In experiments on FeS2 (Pnnm), a = 4.447, b = 5.429, c = 3.385 Å (marcasite, single crystal, 160 K, Pnnm setting, single-crystal X-ray diffraction, on the paper's own axes) and the density is 4.89 g/cm³ (marcasite, specific gravity). We ran PBEsol on marcasite iron disulphide and found that its a-axis length is 4.370 angstrom, its unit cell dimension b is 5.338 angstrom, its c is 3.347 angstrom, its calculated density is 5.103 g/cm³, its mean nearest-neighbour distance is 2.195 angstrom and its average bond length from S to its 4 closest atoms is 2.216 angstrom.
When ZrC (Fm-3m) is measured, a = 4.689 Å (NaCl type) and the density is 6.56 g/cm³ (cubic, theoretical). When rock-salt ZrC (Fm-3m) is calculated with PBEsol, the a-axis length is 4.669 angstrom, the calculated density is 6.737 g/cm³, the mean nearest-neighbour distance is 2.334 angstrom, the shortest C nearest-neighbour distance is 2.334 angstrom and the first-shell C bond distance (max.) is 2.334 angstrom.
We ran PBEsol on TiHfCN (P3m1) and found that its a-axis length is 3.075 angstrom, its c is 5.269 angstrom, its calculated density is 9.712 g/cm³ and its mean nearest-neighbour distance is 2.187 angstrom.
Measurements on SrSe (Fm-3m) find a = 6.24 Å (NaCl type) and a density of 4.54 g/cm³. We ran PBEsol on rock-salt strontium monoselenide and found that its a-axis length is 6.195 angstrom, its calculated density is 4.653 g/cm³, its mean nearest-neighbour distance is 3.098 angstrom, its shortest Sr nearest-neighbour distance is 3.098 angstrom and its first-shell Sr bond distance (max.) is 3.098 angstrom.
As measured, LiCl (Fm-3m) at ambient pressure has a density of 2.075 g/cm³ (298 K). As measured, LiCl (NaCl structure, Fm-3m) at ambient pressure has a = 5.14 Å (298 K). When rock-salt lithium chloride (Fm-3m) (at 2.5 gigapascals) is calculated with PBEsol, the a-axis length is 4.957 angstrom, the calculated density is 2.311 g/cm³, the mean nearest-neighbour distance is 2.479 angstrom, the shortest Cl nearest-neighbour distance is 2.479 angstrom, the first-shell Cl bond distance (max.) is 2.479 angstrom and the ΔV/V is -6.011 %.
As measured, Pt (Fm-3m) has a = 3.923 Å (cubic, 300 K) and a density of 21.46 g/cm³ (fcc, 298 K, X-ray density). We ran PBEsol on platinum and found that its a-axis length is 3.912 angstrom, its calculated density is 21.64 g/cm³, its mean nearest-neighbour distance is 2.767 angstrom and its average bond length from Pt to its 12 closest atoms is 2.767 angstrom.
In the lab, NbSiAs (P4/nmm) at ambient pressure shows a = 3.491, c = 7.899 Å (diffraction). We ran PBEsol on NbSiAs (P4/nmm) (at 4 GPa) and found that its a-axis length is 3.448 angstrom, its c is 7.820 angstrom, its calculated density is 7.000 g/cm³, its mean nearest-neighbour distance is 2.576 angstrom, its shortest Nb nearest-neighbour distance is 2.635 angstrom and its first-shell Nb bond distance (max.) is 2.783 angstrom.
Experimentally, unstrained HfH2 (I4/mmm) has a density of 11.4 g/cm³. Experimentally, unstrained HfH2 (tetragonal, I4/mmm) has a = 4.882 Å (298 K, face-centred tetragonal cell). When ε-hafnium(II) hydride (under biaxial strain of -1.6% in the (001) plane) is calculated with PBEsol, the a-axis length is 3.411 angstrom, the c is 4.332 angstrom, the calculated density is 11.90 g/cm³, the mean nearest-neighbour distance is 2.020 angstrom, the shortest H nearest-neighbour distance is 2.020 angstrom and the first-shell H bond distance (max.) is 2.166 angstrom.
Measurements on unstrained SnO2 (P42/mnm) find a = 4.737, c = 3.186 Å (diffraction). Measurements on unstrained SnO2 (cassiterite, P42/mnm) find a density of 6.8 g/cm³ (natural mineral, specific gravity). We ran PBEsol on rutile SnO2 (P42/mnm) (+4.5% biaxial strain in the (001) plane) and found that its a-axis length is 4.988 angstrom, its c is 3.132 angstrom, its calculated density is 6.424 g/cm³, its mean nearest-neighbour distance is 2.072 angstrom, its shortest Sn nearest-neighbour distance is 2.072 angstrom and its first-shell Sn bond distance (max.) is 2.171 angstrom.
In the lab, Ga (Cmce) shows a = 4.521, b = 7.662, c = 4.527 Å (293 K, on the paper's own axes). When elemental gallium (Cmce) (-0.5% [100] uniaxial strain) is calculated with PBEsol (remark: doubtful: the k-mesh, or the interpolation on it, may be too coarse), the a-axis length is 4.505 angstrom, the unit cell dimension b is 7.583 angstrom and the c is 4.463 angstrom.
In experiments on PbTiO3 (P4mm) at ambient pressure, the density is 7.94 g/cm³. In experiments on PbTiO3 (tetragonal perovskite, P4mm) at ambient pressure, a = 3.902, c = 4.143 Å. When tetragonal lead titanium oxide (P4mm) (at 5 gigapascals) is calculated with PBEsol, the a-axis length is 3.869 angstrom, the c is 3.989 angstrom, the calculated density is 8.430 g/cm³, the mean nearest-neighbour distance is 2.009 angstrom, the shortest O nearest-neighbour distance is 1.803 angstrom and the first-shell O bond distance (max.) is 1.950 angstrom.
In experiments on unstrained AlP (cubic, F-43m), the density is 2.4 g/cm³ (300 K). In experiments on unstrained AlP (sphalerite, F-43m), a = 5.451 Å (298 K). We ran PBEsol on zinc-blende aluminium phosphide (-1% [111] uniaxial strain) and found that its a-axis length is 5.466 angstrom, its calculated density is 2.357 g/cm³, its mean nearest-neighbour distance is 2.360 angstrom, its shortest Al nearest-neighbour distance is 2.360 angstrom, its first-shell Al bond distance (max.) is 2.369 angstrom and its average lateral strain is 0.226 %.
Experimentally, Rb2PdC2 (P-3m1) has a = 5.36 Å (295 K, synchrotron powder diffraction). When Rb₂PdC₂ (P-3m1) is calculated with PBEsol, the a-axis length is 5.338 angstrom, the c is 5.235 angstrom, the calculated density is 3.874 g/cm³, the mean nearest-neighbour distance is 2.155 angstrom and the average bond length from Rb to its 12 closest atoms is 3.489 angstrom.
As measured, unstrained Be2C (CaF2 type, Fm-3m) has a = 4.33 Å. As measured, unstrained Be2C (Fm-3m) has a density of 2.44 g/cm³ (ceramic, true specific gravity). When Be2C (Fm-3m) (+0.8% uniaxial strain along [111]) is calculated with PBEsol, the a-axis length is 4.319 angstrom, the calculated density is 2.477 g/cm³, the mean nearest-neighbour distance is 1.866 angstrom, the shortest C nearest-neighbour distance is 1.866 angstrom, the first-shell C bond distance (max.) is 1.882 angstrom and the average lateral strain is -0.093 %.
We ran PBEsol on ordered Sc₀.₅In₀.₅N (P-4m2) (+1.2% [001] uniaxial strain) and found that its a-axis length is 3.477 angstrom, its c is 4.893 angstrom, its calculated density is 5.271 g/cm³, its mean nearest-neighbour distance is 2.108 angstrom, its shortest N nearest-neighbour distance is 2.090 angstrom and its first-shell N bond distance (max.) is 2.163 angstrom.
We ran PBEsol on ordered ZnS₀.₇₅Se₀.₂₅ (P-43m) and found that its a-axis length is 5.429 angstrom, its calculated density is 4.533 g/cm³ and its mean nearest-neighbour distance is 2.341 angstrom.